Simulation summary

| Formula | Symmetry | Case | Functional | Result | lab value |
|---|---|---|---|---|---|
| ScCr₂Si₂ | No. 13 | - | PBE | maximum spin magnetic moment on a single atom 1.820 μ_B | - |
| La₂MnAlO₆ | No. 123 | - | PBE | maximum spin magnetic moment on a single atom 2.845 μ_B | - |
| GdIr₄Sn₁₂ | No. 204 | - | PBE+U | maximum spin magnetic moment on a single atom 6.950 μ_B | - |
| MnS | No. 166 | - | PBE+U | maximum spin magnetic moment on a single atom 4.493 μ_B | MnS (Fm-3m): ordered moment 4.54 μB (powder, for Mn, 4.2 K, neutron diffraction) |
| La₂Ni₉Si₆ | No. 191 | - | PBE | maximum spin magnetic moment on a single atom 0.000 μ_B | - |
| D023 MnPd3 | I4/mmm | spins ferromagnetic | PBEsol | maximum spin magnetic moment on a single atom 3.883 μ_B | MnPd3 (tetragonal, I4/mmm): ordered moment 4.1 μB (for Mn, 77 K) |
| Fe₂Co₄InAl | No. 166 | +3.6% equibiaxial strain in (0001) | r²SCAN+rVV10 | maximum spin magnetic moment on a single atom 2.985 μ_B | - |
| Na2Fe2C2O7 | P-31c | - | r2SCAN | maximum spin magnetic moment on a single atom 3.540 μ_B | - |
| K₂MnO₃ | No. 63 | - | PBE+U | maximum spin magnetic moment on a single atom 2.980 μ_B | - |
| RbMnPtF₅ | No. 74 | - | r2SCAN | maximum spin magnetic moment on a single atom 4.600 μ_B | - |
| CuCoMnO4 | Cmcm | - | r2SCAN | maximum spin magnetic moment on a single atom 3.410 μ_B | - |
| KCuMnF₆ | No. 2 | - | r2SCAN | maximum spin magnetic moment on a single atom 3.700 μ_B | - |
| Au₂CoGeO₄ | No. 7 | - | r2SCAN | maximum spin magnetic moment on a single atom 2.640 μ_B | - |
| CuH₄NiO₄ | No. 2 | - | LDA+U | maximum spin magnetic moment on a single atom 1.789 μ_B | - |
| CoBi₂SnO₆ | No. 146 | - | PBEsol | maximum spin magnetic moment on a single atom 2.523 μ_B | - |
| SbVS4 | P-6m2 | spins alternating (10-10) planes | PBE+D3(BJ) | maximum spin magnetic moment on a single atom 0.134 μ_B; energy relative to the ferromagnetically initialized configuration 35.84 meV per V atom | - |